Computed values

Within DFT (PBEsol), orthorhombic Ba$_{5}$(BO$_{3}$)$_{3}$F (Pnma, orthorhombic) is found to have a cell parameter a of 7.597 Å, a b-axis length of 14.698 Å and a lattice parameter c of 10.225 Å. As measured, Ba5(BO3)3F (Pnma) has a = 7.608, b = 14.83, c = 10.287 Å (293 K, diffraction, on the paper's own axes).
beta-Nb$_{3}$Br$_{8}$ was studied in revTPSS (remark: it relaxed far from the starting structure), where its cell parameter a equals 7.092 Å and its lattice parameter c equals 43.235 Å. Experiment gives it a = 7.08, c = 38.975 Å (β).
Within DFT (r2SCAN), cubic CsSnCl$_{3}$ (Pm$\bar{3}$m, cubic) is found to have a cell parameter a of 5.565 Å. Experimentally, it has a = 5.589 Å (powder XRD).
cubic CdF$_{2}$ was studied in hybrid DFT (HSE06), where its bulk elastic modulus equals 104 GPa. When it is measured, the bulk modulus is 105.4 GPa (adiabatic).
Within DFT-LDA, C15 YFe$_{2}$ (Fd$\bar{3}$m, cubic) is found to have an Y spin magnetic moment m$_{s}$ of 0.19 μ_B and a Fe spin magnetic moment m$_{s}$ of 1.48 μ_B. As measured, it has an ordered moment of 1.77 μB (MgCu2 type, for Fe).
Within r²SCAN with independent particles and HSE06's gap, where absorption reaches 1 per μm, tetragonal Pb$_{4}$Ga$_{4}$GeS$_{12}$ (P$\bar{4}$2$_{1}$c, tetragonal) (r²SCAN-relaxed geometry) (remark: by direct transitions alone, 0.12 eV above the indirect gap) is found to have a calculated E$_{g}$^opt of 3.25 eV. Measurements on Pb4Ga4GeS12 (P-421c) find a band gap of 2.35 eV (tetragonal, approximate).
1T-ZrS2 (P-3m1) (on the r2SCAN+rVV10 structure) was studied in hybrid DFT (HSE06), where its calculated smallest direct band-gap energy E$_{g}$,dir equals 2.39 eV.
antifluorite Li$_{2}$S (Fm$\bar{3}$m, cubic) was studied in DFT (r2SCAN), where its V/N equals 15 Å³/atom. As measured, Li2S (Fm-3m) has a volume of 15.62 Å³/atom (diffraction).